AlC$_2$Zr$_3$ MAX phase, pH: 0 by a Pourbaix diagram (r2SCAN, with tabulated energies of ions and oxides) -> driving force to decompose in water at pH 0 and 0 V 3.16 eV per atom, share of its atoms other than O and H that dissolve or leave as gas at pH 0 and 0 V 50 %, volume of the solids with oxygen that it turns into at pH 0 and 0 V, over its own 1.1